Calculated properties

r2SCAN run on CsMnCoAs2 [P4/mmm, no. 123] finished: formation energy = -0.5 eV per atom
HSE06 run on LiThAgP2 [P3m1, no. 156] finished: theoretical Eg (direct) = 1.83 eV
r2SCAN run on MnCuAs [Amm2, no. 38] finished: formation energy = -0.1 eV per atom
HSE06 run on Ba(BF4)2 [C2/m, no. 12] finished: theoretical band gap = 10.6 eV
r2SCAN+U run on BaZnO2 [I-42d, no. 122], NM calculation finished: ρ = 6.19 g/cm3
r2SCAN+U run on SrVReO6 [P4/nmm] finished: cell volume per atom = 12 Å³ per atom
r2SCAN+rVV10 run on NiV2Br6 [R-3] finished: theoretical Eg (direct) = 0.85 eV
HSE06 run on NaLiLu2O4 [R3m, no. 160] finished: cell volume per atom = 13 Å³ per atom
PBE run on La3Y2NiPb3 [P63/mcm, no. 193] finished: formation energy = -0.5 eV per atom
r2SCAN+rVV10 run on NaMnF4 [C2/m, no. 12] finished: cell volume per atom = 13 Å³ per atom; vs observed: NaMnF4 (P21/c): volume 12.78 Å³/atom (diffraction)
r2SCAN run on TiWO4 [C2/m, no. 12] (remark: metallic, and in good metals electrons carry most of the heat) finished: mean sound velocity (Debye average) = 4.17 km/s, maximum speed of sound in any direction = 7.99 km/s, minimum sound velocity over all directions = 2.58 km/s, polycrystalline specific acoustic impedance ρv_L = 54.4 MRayl, minimum lattice thermal conductivity at 300 K (Cahill model) = 1.33 W/mK
r2SCAN run on KS [P-62m, no. 189] finished: shear modulus G = 11 GPa, Young modulus = 27 GPa
HSE06 run on LiBiO2 [C2/c] finished: magnetic moment = 0.0 Bohr magnetons per atom
r2SCAN run on LiMg6NiO8 [P4/mmm, no. 123] finished: maximum magnetic moment on an individual atom = 0.76 μB, magnetisation μ0M = 0.00 T, magnitude of the spin polarisation of the Fermi-level density of states = 0.0 %, magnetic energy difference ΔE = E_other − EFM (lowest-energy other order) = -33 meV per magnetic atom
r2SCAN run on Pr2Fe2O3S2 [I4/mmm, no. 139] finished: bulk modulus B0 = 97 GPa
r2SCAN run on Na3Fe2CuAs3 [Cmme] finished: ρ = 4.60 g/cm3, formation energy ΔEcp relative to the most competing phases = -27 meV/atom, E_coh = 3.21 eV per atom